Ga2Al2Se3S3 (P1, No. 1) (superlattice period 1 + 1) was studied in WC (remark: doubtful: it includes the strain energy of another functional's geometry), where its formation energy equals -0.8 eV/atom.
A nanosheet of molybdenum(IV) selenide (bilayer, parallel stacking, Se over Mo) was studied in r2SCAN+rVV10 (remark: doubtful), where its ionization energy equals 5.3 eV.
Sr2CuO2Br (R-3m, No. 166) was studied in DFT (LDA), where its volume equals 21 Å³/atom. Experimentally, it has a volume of 22.21 Å³/atom (diffraction).
A nanosheet of indium(II) selenide was studied in HSEsol, where its electron affinity equals 4.2 eV.
A sheet of SnSb2Te4 (two layers, turned 180°, Te over Te) was studied in DFT (LDA), where its electron affinity equals 4.5 eV.
Within DFT (PBEsol), RbAgY2F8 (P2/m, No. 10) (superlattice period 1 + 1) is found to have a formation energy of -3.4 eV/atom.
Within revPBE+D3(BJ), a nanosheet of gallium monosulfide (2L, θ = 180°, S atop Ga) is found to have an electron affinity of 3.6 eV.
Within DFT (PBE), BaSrTiRuO6 (P4mm, No. 99) (superlattice period 1 + 1) is found to have a volume of 13 Å³/atom.
Within DFT (PBEsol), TaVC (P3m1, No. 156) is found to have a density of states within about 0.4 eV of the Fermi level of 0.512 states/eV per atom.
Within revPBE, matlockite-type BaFBr (P4/nmm, No. 129) is found to have a volume of 28 Å³/atom. Experiment gives it a volume of 25.20 Å³/atom (diffraction).
Within DFT (LDA), GaScAs2 (R3m, No. 160) (remark: doubtful: it includes the strain energy of another functional's geometry) is found to have a formation energy of -0.5 eV/atom.
A nanosheet of tungsten(IV) selenide (bilayer, 180° twist, Se on top of Se) was studied in r2SCAN+rVV10, where its ionization energy equals 5.3 eV.